Relaxed structures from a DFT study of B on Mo's site in MoO3 (Pnma)

They can include metastable forms and reference structures, such as a clean host or a free molecule. Learned potentials proposed many of the starting structures, and made any amorphous part.

A periodic cell (BMo31O96, charge +1, net moment 2 μB), relaxed in DD-RSH-CAM with forces of up to 0.52 eV/Å left:
128
Lattice="0 7.3568 -7.8071 0 -7.3568 -7.8071 -13.7642 0 0" pbc="T T T"
O -11.432 0.826 -14.574
Mo -5.491 0.921 -13.986
O -12.296 0.947 -13.794
O -3.875 0.941 -13.757
O -5.988 -0.923 -13.676
O -1.077 -0.865 -13.747
O -7.743 0.915 -13.625
O -9.861 -0.931 -13.507
Mo -8.24 -0.927 -13.305
Mo -1.349 -0.939 -12.075
Mo -1.348 2.739 -12.098
O -2.972 -0.905 -11.927
O -2.957 2.744 -11.866
O -5.657 -2.758 -11.784
O -0.885 -2.769 -11.758
O -5.7 0.923 -11.777
O -0.796 0.92 -11.757
O -12.843 -0.885 -11.7
O -12.87 2.701 -11.719
O -8.066 -0.92 -11.615
O -8.098 2.757 -11.619
O -10.707 -2.775 -11.517
O -10.792 0.925 -11.546
Mo -12.331 -2.754 -11.443
Mo -12.396 0.906 -11.239
Mo -5.49 -2.756 -10.092
Mo -5.499 0.922 -10.09
Mo -5.488 4.601 -10.078
O -3.869 -2.736 -9.879
O -3.874 0.914 -9.917
O -1.199 2.718 -9.859
O -3.867 4.611 -9.857
O -5.986 -4.595 -9.775
O -1.353 -4.506 -9.791
O -12.625 -2.704 -9.752
O -6.006 -0.921 -9.775
O -1.223 -0.901 -9.833
O -6.001 2.762 -9.77
O -7.764 -2.764 -9.726
O -7.751 0.922 -9.715
O -12.526 4.496 -9.736
O -7.772 4.602 -9.724
O -9.877 -4.674 -9.582
O -9.88 -0.895 -9.612
O -12.528 0.905 -9.558
O -9.888 2.739 -9.605
Mo -8.25 -4.605 -9.407
Mo -8.257 -0.918 -9.408
Mo -8.265 2.76 -9.403
B -13.205 -5.792 -8.602
Mo -1.423 2.722 -8.17
Mo -1.181 6.372 -8.185
O -0.612 -6.332 -8.102
O -12.94 -4.582 -8.052
Mo -1.552 -4.481 -8.096
Mo -1.447 -0.88 -8.144
O -3.065 -0.849 -7.96
O -3.042 2.679 -7.983
O -5.655 -6.439 -7.871
O -3.164 -4.594 -7.897
O -5.674 -2.755 -7.871
O -5.66 0.917 -7.873
O -5.691 4.598 -7.875
O -2.766 6.645 -7.874
O -10.761 -2.768 -7.754
O -1.003 -2.727 -7.782
O -12.883 -0.926 -7.759
O -0.883 0.904 -7.805
O -0.963 4.525 -7.828
O -12.915 6.209 -7.801
O -8.051 -4.599 -7.72
O -8.074 -0.924 -7.719
O -12.895 2.702 -7.739
O -8.081 2.761 -7.713
O -10.724 4.586 -7.659
O -8.07 6.441 -7.712
Mo -12.378 -2.771 -7.579
O -10.761 0.917 -7.58
Mo -12.376 0.916 -7.414
Mo -12.344 4.576 -7.424
Mo -5.492 -2.754 -6.182
Mo -5.488 0.919 -6.181
Mo -5.479 4.596 -6.188
O -1.195 -4.695 -6.011
O -3.869 -2.749 -5.977
O -3.868 0.906 -5.963
O -3.854 4.604 -6.022
O -6.004 -4.593 -5.867
O -12.571 -2.862 -5.889
O -6.005 -0.919 -5.865
O -1.221 -0.886 -5.925
O -1.237 2.715 -5.92
O -5.988 2.759 -5.869
O -9.861 -4.609 -5.753
O -7.745 -2.758 -5.812
O -7.749 0.92 -5.819
O -7.745 4.593 -5.813
O -9.878 -0.924 -5.725
O -12.584 0.907 -5.686
O -9.878 2.747 -5.693
O -12.53 4.533 -5.688
Mo -8.243 -4.599 -5.504
Mo -8.256 -0.921 -5.505
Mo -8.254 2.757 -5.502
Mo -1.4 -0.919 -4.234
Mo -1.43 2.754 -4.238
O -3.047 2.769 -4.054
O -5.661 -2.76 -3.962
O -0.838 -2.793 -4.004
O -3.012 -0.959 -4.021
O -5.675 0.917 -3.967
O -12.848 -0.904 -3.858
O -0.917 0.915 -3.867
O -10.75 -2.777 -3.827
O -8.095 -0.914 -3.813
O -10.742 0.891 -3.764
O -12.867 2.714 -3.845
O -8.073 2.753 -3.81
Mo -12.356 0.912 -3.668
Mo -12.365 -2.8 -3.602
Mo -5.484 0.917 -2.279
O -1.118 -1.018 -2.076
O -3.862 0.908 -2.084
O -6 -0.921 -1.963
O -7.731 0.918 -1.91
O -9.885 -0.855 -1.781
O -12.55 1.026 -1.833
Mo -8.261 -0.916 -1.594

A periodic cell (BMo31O96, net moment 1 μB), relaxed in DD-RSH-CAM with forces of up to 0.55 eV/Å left:
128
Lattice="0 7.3568 -7.8071 0 -7.3568 -7.8071 -13.7642 0 0" pbc="T T T"
Mo -5.498 0.917 -13.991
O -12.643 1.097 -13.77
O -5.998 -0.928 -13.682
O -1.08 -0.893 -13.747
O -3.888 0.931 -13.736
O -9.884 -0.883 -13.562
O -7.741 0.916 -13.645
Mo -8.269 -0.921 -13.333
Mo -1.344 -0.926 -12.074
Mo -1.353 2.754 -12.079
O -2.971 -0.927 -11.926
O -5.656 -2.763 -11.791
O -0.867 -2.767 -11.761
O -12.834 -0.897 -11.754
O -5.721 0.919 -11.784
O -0.825 0.923 -11.769
O -2.969 2.772 -11.85
O -12.863 2.736 -11.742
O -10.696 -2.773 -11.552
O -8.101 -0.921 -11.638
O -10.73 0.93 -11.629
O -8.11 2.754 -11.638
Mo -12.324 -2.741 -11.441
Mo -12.344 0.917 -11.369
Mo -5.49 -2.762 -10.096
Mo -5.503 0.916 -10.099
Mo -5.491 4.597 -10.085
O -3.872 -2.755 -9.873
O -1.218 -0.9 -9.858
O -3.88 0.902 -9.939
O -1.202 2.724 -9.857
O -5.989 -4.6 -9.783
O -1.304 -4.539 -9.848
O -12.58 -2.67 -9.753
O -6.009 -0.927 -9.787
O -6.004 2.758 -9.78
O -3.875 4.613 -9.849
O -7.767 -2.767 -9.744
O -12.498 0.909 -9.691
O -7.762 0.917 -9.73
O -12.505 4.463 -9.721
O -7.774 4.598 -9.741
O -9.882 -4.659 -9.582
O -9.89 -0.908 -9.62
O -9.894 2.742 -9.623
Mo -8.256 -4.606 -9.421
Mo -8.27 -0.922 -9.425
Mo -8.275 2.756 -9.42
Mo -1.424 -4.536 -8.155
Mo -1.421 -0.89 -8.167
Mo -1.422 2.726 -8.17
Mo -1.192 6.4 -8.155
B -12.924 -5.93 -8.146
O -0.548 -6.347 -7.977
O -12.985 -4.499 -7.999
O -3.04 -0.849 -7.962
O -3.042 2.637 -7.975
O -5.643 -6.443 -7.88
O -3.029 -4.722 -7.894
O -5.688 -2.759 -7.883
O -5.661 0.913 -7.883
O -5.709 4.595 -7.883
O -2.782 6.677 -7.855
O -0.986 -2.727 -7.824
O -12.904 -0.921 -7.782
O -0.863 0.897 -7.825
O -12.921 2.702 -7.765
O -1.029 4.529 -7.83
O -12.929 6.14 -7.83
O -8.045 -4.599 -7.734
O -10.761 -2.773 -7.723
O -8.08 -0.928 -7.734
O -8.089 2.756 -7.729
O -8.06 6.435 -7.729
O -10.78 0.912 -7.624
O -10.705 4.557 -7.65
Mo -12.381 -2.752 -7.534
Mo -12.397 0.909 -7.39
Mo -12.331 4.535 -7.429
O -12.018 -6.429 -7.069
Mo -5.493 -2.761 -6.193
Mo -5.496 0.915 -6.189
Mo -5.49 4.596 -6.196
O -1.203 -4.603 -5.968
O -3.87 -2.755 -6.007
O -3.88 0.901 -5.961
O -3.865 4.599 -6.039
O -6.006 -4.594 -5.876
O -6.007 -0.925 -5.875
O -1.197 -0.889 -5.925
O -1.205 2.706 -5.93
O -5.997 2.757 -5.878
O -9.874 -4.632 -5.78
O -12.566 -2.777 -5.84
O -7.761 -2.759 -5.825
O -7.75 0.916 -5.833
O -7.772 4.591 -5.825
O -9.884 -0.911 -5.73
O -12.552 0.902 -5.693
O -9.886 2.724 -5.701
O -12.535 4.483 -5.697
Mo -8.261 -4.604 -5.526
Mo -8.265 -0.923 -5.517
Mo -8.266 2.754 -5.514
Mo -1.362 -0.917 -4.234
Mo -1.393 2.76 -4.245
O -3.014 2.764 -4.066
O -5.653 -2.763 -3.973
O -0.825 -2.761 -3.957
O -2.978 -0.944 -4.016
O -5.691 0.915 -3.976
O -0.863 0.921 -3.864
O -10.739 -2.756 -3.822
O -12.854 -0.884 -3.777
O -8.097 -0.916 -3.823
O -12.873 2.715 -3.783
O -8.078 2.748 -3.821
O -10.778 0.921 -3.709
Mo -12.357 -2.786 -3.587
Mo -12.38 0.931 -3.452
Mo -5.485 0.913 -2.288
O -3.864 0.904 -2.112
O -1.129 -0.962 -2.043
O -6.002 -0.924 -1.974
O -7.742 0.915 -1.921
O -9.89 -0.87 -1.782
O -12.453 1.029 -1.672
Mo -8.267 -0.921 -1.61

A periodic cell (BMo31O96, charge -1), relaxed in DD-RSH-CAM with forces of up to 0.32 eV/Å left:
128
Lattice="0 7.3568 -7.8071 0 -7.3568 -7.8071 -13.7642 0 0" pbc="T T T"
B -12.573 0.515 -14.706
Mo -5.472 0.917 -14.001
O -3.853 0.902 -13.802
O -1.244 -0.955 -13.704
O -5.994 -0.921 -13.685
O -9.864 -0.847 -13.608
O -7.718 0.919 -13.643
O -12.649 0.734 -13.421
Mo -8.252 -0.914 -13.347
Mo -1.375 -0.937 -12.011
Mo -1.393 2.742 -12.012
O -5.692 -2.763 -11.79
O -2.996 -0.946 -11.776
O -5.65 0.919 -11.785
O -3.016 2.747 -11.785
O -0.874 -2.79 -11.701
O -8.11 -0.925 -11.65
O -0.921 0.904 -11.69
O -12.874 2.782 -11.668
O -10.742 -2.755 -11.559
O -12.906 -1 -11.586
O -10.718 0.901 -11.591
O -8.082 2.761 -11.648
Mo -12.349 0.908 -11.491
Mo -12.365 -2.795 -11.328
Mo -5.491 -2.762 -10.098
Mo -5.495 0.917 -10.089
Mo -5.491 4.594 -10.1
O -3.873 -2.759 -9.913
O -3.873 4.575 -9.914
O -1.18 -4.656 -9.83
O -5.99 -4.601 -9.786
O -1.18 -0.961 -9.806
O -6.006 -0.923 -9.791
O -12.577 0.91 -9.763
O -7.764 0.917 -9.752
O -3.881 0.92 -9.849
O -6.009 2.757 -9.784
O -1.166 2.795 -9.812
O -7.77 -2.766 -9.741
O -7.77 4.604 -9.742
O -12.549 4.732 -9.667
O -9.883 -4.665 -9.611
O -12.527 -2.879 -9.632
O -9.89 -0.933 -9.615
O -9.886 2.77 -9.643
Mo -8.265 -4.609 -9.435
Mo -8.271 -0.924 -9.432
Mo -8.27 2.76 -9.437
Mo -1.383 -4.635 -8.138
Mo -1.336 -0.944 -8.118
Mo -1.31 2.785 -8.121
Mo -1.398 6.472 -8.135
O -3.019 6.333 -7.982
O -5.66 -6.442 -7.885
O -3.006 -4.492 -7.941
O -5.663 -2.753 -7.885
O -2.96 -0.965 -7.917
O -5.703 0.916 -7.882
O -0.863 0.923 -7.85
O -2.932 2.828 -7.9
O -5.664 4.594 -7.885
O -1.09 -6.444 -7.765
O -12.174 -5.78 -7.756
O -0.795 -2.793 -7.817
O -12.833 -0.93 -7.824
O -10.713 0.952 -7.775
O -12.847 2.805 -7.824
O -0.774 4.653 -7.821
O -8.058 -4.615 -7.743
O -10.721 -2.845 -7.683
O -8.066 -0.919 -7.743
O -8.084 2.756 -7.744
O -10.744 4.643 -7.675
O -8.03 6.449 -7.747
O -12.966 -4.643 -7.608
Mo -12.341 0.961 -7.611
Mo -12.341 -2.755 -7.458
O -12.765 6.622 -7.518
Mo -12.363 4.712 -7.444
Mo -5.487 -2.757 -6.19
Mo -5.495 0.917 -6.192
Mo -5.49 4.595 -6.19
O -3.873 -2.743 -5.969
O -3.874 0.913 -6.016
O -3.875 4.596 -5.97
O -5.98 -4.6 -5.884
O -1.248 -4.594 -5.889
O -1.191 -0.955 -5.939
O -6.007 -0.919 -5.875
O -12.543 0.919 -5.919
O -6.002 2.756 -5.882
O -1.154 2.782 -5.931
O -9.869 -4.661 -5.756
O -7.757 -2.765 -5.846
O -12.5 -2.749 -5.774
O -9.882 -0.946 -5.773
O -7.769 0.918 -5.833
O -12.517 4.586 -5.768
O -7.76 4.602 -5.848
O -9.887 2.784 -5.747
Mo -8.255 -4.605 -5.535
Mo -8.271 -0.924 -5.532
Mo -8.273 2.76 -5.532
Mo -1.356 -0.936 -4.243
Mo -1.354 2.739 -4.239
O -5.691 -2.763 -3.984
O -12.881 -0.982 -4.027
O -2.98 -0.92 -4.021
O -5.657 0.921 -3.986
O -0.863 0.902 -3.987
O -2.98 2.733 -4.048
O -0.886 -2.767 -3.901
O -10.659 0.895 -3.889
O -12.865 2.76 -3.926
O -10.735 -2.759 -3.752
O -8.111 -0.929 -3.835
O -8.09 2.766 -3.838
Mo -12.303 0.895 -3.736
Mo -12.362 -2.743 -3.557
Mo -5.478 0.918 -2.292
O -12.548 0.71 -2.132
O -3.861 0.925 -2.076
O -5.981 -0.921 -1.987
O -1.162 -0.887 -2.015
O -7.733 0.917 -1.949
O -9.888 -0.854 -1.764
Mo -8.266 -0.912 -1.627

A periodic cell (BMo31O96, charge -3), relaxed in DD-RSH-CAM with forces of up to 0.76 eV/Å left:
128
Lattice="0 7.3568 -7.8071 0 -7.3568 -7.8071 -13.7642 0 0" pbc="T T T"
B -11.565 0.917 -14.459
Mo -5.49 0.92 -13.993
O -3.871 0.919 -13.842
O -5.986 -0.92 -13.68
O -1.187 -0.933 -13.739
O -7.791 0.92 -13.632
O -9.897 -1.001 -13.465
O -12.416 0.917 -13.519
Mo -8.283 -0.926 -13.328
Mo -1.377 -0.912 -12.062
Mo -1.378 2.751 -12.061
O -3.013 -0.891 -11.877
O -3.014 2.73 -11.877
O -5.704 -2.766 -11.779
O -5.677 0.92 -11.793
O -0.871 0.919 -11.784
O -0.914 -2.756 -11.745
O -12.887 -0.928 -11.719
O -12.886 2.767 -11.72
O -10.731 -2.782 -11.576
O -8.048 -0.923 -11.635
O -8.048 2.762 -11.635
Mo -12.328 0.92 -11.479
O -10.685 0.919 -11.539
Mo -12.369 -2.765 -11.435
Mo -5.497 -2.763 -10.087
Mo -5.5 0.92 -10.095
Mo -5.497 4.602 -10.087
O -1.172 -4.59 -9.869
O -3.88 -2.751 -9.912
O -1.252 -0.88 -9.881
O -3.886 0.92 -9.893
O -1.251 2.719 -9.881
O -3.88 4.589 -9.912
O -6.002 -4.598 -9.767
O -12.596 -2.72 -9.754
O -6 -0.92 -9.779
O -12.598 0.92 -9.782
O -6 2.759 -9.778
O -12.595 4.558 -9.755
O -7.77 -2.764 -9.729
O -7.759 0.92 -9.743
O -7.77 4.604 -9.729
O -9.905 -4.602 -9.612
O -9.886 -0.925 -9.64
O -9.886 2.765 -9.641
Mo -8.299 -4.603 -9.408
Mo -8.274 -0.923 -9.431
Mo -8.274 2.763 -9.431
Mo -1.286 -4.628 -8.17
Mo -1.412 -0.908 -8.183
Mo -1.411 2.747 -8.183
Mo -1.285 6.466 -8.17
O -5.719 -6.437 -7.875
O -1.079 -6.438 -7.87
O -2.909 -4.438 -7.907
O -5.667 -2.755 -7.878
O -0.925 -2.664 -7.852
O -3.044 -0.887 -7.944
O -5.686 0.919 -7.88
O -3.042 2.727 -7.944
O -0.924 4.503 -7.852
O -5.668 4.595 -7.878
O -2.908 6.276 -7.909
O -13.019 -4.414 -7.791
O -12.947 -0.883 -7.842
O -10.777 0.92 -7.764
O -0.906 0.919 -7.833
O -12.947 2.723 -7.842
O -13.017 6.254 -7.791
O -8.094 -4.587 -7.712
O -10.806 -2.774 -7.733
O -8.083 -0.914 -7.736
O -8.084 2.754 -7.736
O -10.806 4.611 -7.733
O -8.094 6.427 -7.712
O -10.657 -6.437 -7.472
Mo -12.44 -2.773 -7.476
Mo -12.41 0.92 -7.537
Mo -12.44 4.612 -7.476
Mo -5.496 -2.755 -6.181
Mo -5.499 0.92 -6.186
Mo -5.496 4.595 -6.181
O -3.886 -2.727 -5.953
O -3.885 0.919 -5.979
O -3.885 4.568 -5.953
O -5.986 -4.598 -5.874
O -1.187 -4.585 -5.931
O -6.009 -0.914 -5.871
O -1.239 -0.901 -5.926
O -1.238 2.74 -5.926
O -6.009 2.754 -5.871
O -7.749 -2.752 -5.833
O -12.58 -2.693 -5.752
O -12.56 0.919 -5.846
O -7.766 0.92 -5.829
O -12.579 4.532 -5.751
O -7.749 4.592 -5.833
O -9.897 -4.516 -5.657
O -9.89 -0.928 -5.742
O -9.89 2.767 -5.74
Mo -8.283 -4.591 -5.521
Mo -8.28 -0.919 -5.52
Mo -8.28 2.758 -5.52
Mo -1.379 -0.919 -4.237
Mo -1.38 2.757 -4.237
O -5.704 -2.752 -3.971
O -3.008 -0.898 -4.004
O -5.673 0.92 -3.963
O -3.009 2.736 -4.006
O -0.913 -2.763 -3.938
O -12.914 -0.928 -3.904
O -0.88 0.92 -3.937
O -12.913 2.767 -3.904
O -10.73 -2.733 -3.769
O -8.101 -0.919 -3.824
O -10.721 0.919 -3.812
O -8.099 2.758 -3.824
Mo -12.369 -2.752 -3.629
Mo -12.365 0.92 -3.588
Mo -5.5 0.92 -2.267
O -1.17 -0.929 -2.062
O -6.002 -0.919 -1.961
O -12.537 0.92 -1.959
O -3.888 0.92 -2.035
O -7.77 0.92 -1.919
O -9.905 -0.915 -1.804
Mo -8.299 -0.914 -1.6

A periodic cell (BMo31O96, charge +2, net moment 1 μB), relaxed in HSE06 with forces of up to 0.38 eV/Å left:
128
Lattice="0 7.3568 -7.8071 0 -7.3568 -7.8071 -13.7642 0 0" pbc="T T T"
B -13.648 0.006 -14.348
Mo -5.435 0.916 -13.98
O -3.796 0.906 -13.755
O -5.944 -0.925 -13.679
O -7.73 0.921 -13.675
O -9.899 -0.893 -13.578
O -0.892 -0.77 -13.562
O -12.741 0.733 -13.573
Mo -8.257 -0.915 -13.371
O -3.007 -1.005 -11.904
O -3.08 2.782 -11.861
Mo -1.442 2.759 -11.932
O -5.617 -2.754 -11.783
Mo -1.381 -0.937 -11.783
Mo -12.301 0.939 -11.798
O -5.659 0.917 -11.789
O -10.669 0.962 -11.8
O -8.068 -0.917 -11.663
O -12.797 2.749 -11.675
O -8.093 2.762 -11.664
O -0.857 -2.777 -11.614
O -0.93 0.922 -11.604
O -10.667 -2.817 -11.513
O -12.756 -0.952 -11.549
Mo -12.291 -2.787 -11.294
Mo -5.434 -2.757 -10.075
Mo -5.445 0.918 -10.087
Mo -5.432 4.599 -10.083
O -3.791 -2.739 -9.864
O -3.796 0.887 -9.928
O -3.787 4.604 -9.887
O -5.936 -4.596 -9.777
O -7.745 -2.756 -9.769
O -5.967 -0.917 -9.773
O -1.228 -0.923 -9.801
O -12.493 0.939 -9.805
O -7.746 0.928 -9.768
O -5.948 2.76 -9.781
O -1.251 2.768 -9.802
O -7.744 4.604 -9.769
O -1.03 -4.772 -9.651
O -9.903 -0.895 -9.687
O -9.888 -4.61 -9.606
O -12.49 -2.857 -9.562
O -9.909 2.774 -9.648
O -12.583 4.681 -9.647
Mo -8.241 -4.594 -9.452
Mo -8.261 -0.912 -9.466
Mo -8.263 2.768 -9.463
O -11.646 -6.281 -8.762
Mo -1.44 6.336 -8.182
Mo -12.294 0.955 -8.053
Mo -1.49 2.697 -8.089
Mo -1.325 -4.655 -7.962
Mo -1.479 -0.957 -8.039
O -5.607 -6.433 -7.882
O -2.964 -4.725 -7.875
O -5.65 -2.757 -7.886
O -3.109 -0.897 -7.915
O -5.62 0.923 -7.885
O -3.123 2.688 -7.931
O -5.626 4.592 -7.885
O -3.056 6.427 -7.879
O -1.01 -2.754 -7.784
O -12.824 -0.869 -7.815
O -8.088 -0.912 -7.758
O -0.924 0.901 -7.824
O -10.67 0.956 -7.847
O -12.88 2.761 -7.805
O -8.062 2.764 -7.758
O -0.981 4.553 -7.784
O -8.021 -4.597 -7.749
O -8.039 6.439 -7.746
O -12.815 -4.466 -7.59
O -10.559 -2.654 -7.62
O -10.786 4.678 -7.633
O -0.797 -6.6 -7.516
Mo -12.193 -2.643 -7.474
O -13.079 6.396 -7.481
Mo -12.403 4.584 -7.371
Mo -5.44 -2.76 -6.181
Mo -5.444 0.921 -6.175
Mo -5.435 4.591 -6.178
O -3.794 -2.764 -6.012
O -1.201 -0.921 -5.954
O -3.802 0.935 -5.96
O -3.792 4.556 -5.98
O -5.951 -4.595 -5.866
O -7.754 -2.752 -5.86
O -5.956 -0.919 -5.873
O -7.741 0.922 -5.861
O -12.488 0.966 -5.943
O -5.969 2.758 -5.866
O -1.251 2.764 -5.874
O -7.743 4.599 -5.86
O -9.897 -4.625 -5.805
O -1.115 -4.628 -5.834
O -12.508 -2.747 -5.764
O -9.902 2.77 -5.775
O -9.905 -0.886 -5.728
O -12.539 4.493 -5.658
Mo -8.259 -4.597 -5.568
Mo -8.261 2.765 -5.556
Mo -8.259 -0.913 -5.547
Mo -1.432 -0.938 -4.232
Mo -12.322 0.915 -4.239
Mo -1.375 2.737 -4.158
O -3.063 -0.925 -4.072
O -5.624 -2.754 -3.983
O -5.633 0.918 -3.975
O -0.897 -2.749 -3.881
O -12.835 -0.902 -3.923
O -10.712 0.94 -3.91
O -0.842 0.89 -3.943
O -2.993 2.739 -3.881
O -8.063 -0.914 -3.84
O -12.849 2.698 -3.781
O -8.087 2.758 -3.846
O -10.687 -2.733 -3.701
Mo -12.321 -2.729 -3.537
Mo -5.425 0.915 -2.271
O -1.249 -0.875 -2.066
O -3.782 0.888 -2.085
O -5.947 -0.923 -1.963
O -7.725 0.924 -1.952
O -9.893 -0.871 -1.808
O -12.353 0.578 -1.772
Mo -8.248 -0.911 -1.644

A periodic cell (BMo31O96, charge +2, atomic moments summing to 0.8 μB), relaxed in r2SCAN+rVV10 with forces of up to 0.86 eV/Å left:
128
Lattice="0 7.3568 -7.8071 0 -7.3568 -7.8071 -13.7642 0 0" pbc="T T T"
B -13.607 -0.011 -14.386
Mo -5.406 0.909 -13.97
O -3.749 0.917 -13.763
O -5.925 -0.934 -13.666
O -7.745 0.913 -13.686
O -9.947 -0.885 -13.606
O -0.89 -0.791 -13.63
O -12.724 0.735 -13.604
Mo -8.29 -0.925 -13.394
O -3.041 -0.993 -11.938
Mo -1.464 2.767 -11.928
O -5.607 -2.77 -11.795
Mo -1.398 -0.931 -11.815
Mo -12.27 0.937 -11.814
O -10.621 0.937 -11.79
O -5.651 0.92 -11.796
O -3.118 2.778 -11.842
O -8.098 -0.928 -11.667
O -12.765 2.762 -11.694
O -8.096 2.755 -11.664
O -0.884 -2.778 -11.644
O -12.764 -0.938 -11.596
O -0.931 0.912 -11.62
O -10.607 -2.792 -11.547
Mo -12.251 -2.781 -11.334
Mo -5.398 -2.761 -10.07
Mo -5.417 0.911 -10.077
Mo -5.406 4.59 -10.07
O -3.737 -2.74 -9.88
O -3.751 0.87 -9.93
O -3.743 4.595 -9.892
O -5.916 -4.602 -9.769
O -7.749 -2.764 -9.789
O -1.228 -0.956 -9.812
O -5.952 -0.924 -9.779
O -12.487 0.929 -9.817
O -7.775 0.917 -9.785
O -1.228 2.739 -9.798
O -5.942 2.752 -9.766
O -7.787 4.602 -9.782
O -1.094 -4.764 -9.721
O -9.907 -4.63 -9.682
O -9.959 -0.929 -9.666
O -9.969 2.764 -9.666
O -12.47 -2.799 -9.612
O -12.579 4.645 -9.622
Mo -8.249 -4.602 -9.486
Mo -8.296 -0.923 -9.485
Mo -8.307 2.762 -9.487
O -11.728 -5.623 -8.387
Mo -1.499 6.323 -8.15
Mo -12.251 0.928 -8.056
Mo -1.504 2.682 -8.073
Mo -1.327 -4.681 -8.001
Mo -1.45 -0.977 -8.034
O -5.599 -6.446 -7.89
O -2.982 -4.69 -7.875
O -5.633 -2.758 -7.895
O -3.097 -0.964 -7.901
O -10.608 0.942 -7.866
O -5.621 0.901 -7.896
O -3.155 2.665 -7.948
O -5.628 4.59 -7.895
O -3.131 6.423 -7.862
O -8.058 -4.606 -7.758
O -0.888 -2.801 -7.771
O -12.795 -0.902 -7.825
O -8.086 -0.929 -7.762
O -0.921 0.869 -7.814
O -12.853 2.738 -7.801
O -8.093 2.754 -7.763
O -1.007 4.541 -7.774
O -8.023 6.436 -7.75
O -12.811 -4.527 -7.668
O -10.586 -2.789 -7.623
O -10.708 4.646 -7.635
O -0.804 -6.591 -7.547
O -13.03 6.406 -7.542
Mo -12.233 -2.711 -7.42
Mo -12.351 4.58 -7.418
Mo -5.413 -2.77 -6.171
Mo -5.415 0.907 -6.17
Mo -5.407 4.581 -6.171
O -3.751 -2.781 -6.007
O -3.754 0.913 -5.986
O -3.746 4.542 -6.001
O -5.947 -4.602 -5.871
O -7.779 -2.761 -5.874
O -1.182 -0.95 -5.94
O -5.946 -0.93 -5.858
O -12.442 0.912 -5.938
O -7.761 0.908 -5.882
O -5.951 2.746 -5.875
O -1.249 2.744 -5.893
O -7.77 4.589 -5.882
O -9.952 -4.643 -5.789
O -1.14 -4.624 -5.839
O -9.964 -0.899 -5.762
O -12.488 -2.651 -5.688
O -9.96 2.736 -5.749
O -12.537 4.502 -5.689
Mo -8.293 -4.608 -5.584
Mo -8.304 -0.923 -5.57
Mo -8.297 2.75 -5.582
Mo -1.461 -0.937 -4.208
Mo -12.315 0.922 -4.211
Mo -1.425 2.739 -4.159
O -3.112 -0.93 -4.085
O -5.623 -2.772 -3.987
O -5.613 0.914 -3.987
O -0.91 -2.75 -3.851
O -0.875 0.895 -3.943
O -8.061 2.748 -3.863
O -3.069 2.74 -3.935
O -12.852 -0.859 -3.777
O -8.11 -0.919 -3.842
O -10.695 0.909 -3.837
O -12.842 2.7 -3.796
O -10.635 -2.693 -3.668
Mo -12.287 -2.712 -3.532
Mo -5.391 0.906 -2.265
O -3.731 0.886 -2.087
O -5.929 -0.931 -1.969
O -1.299 -0.88 -2.046
O -7.72 0.915 -1.974
O -9.958 -0.815 -1.754
Mo -8.295 -0.908 -1.659
O -12.289 1.032 -1.38
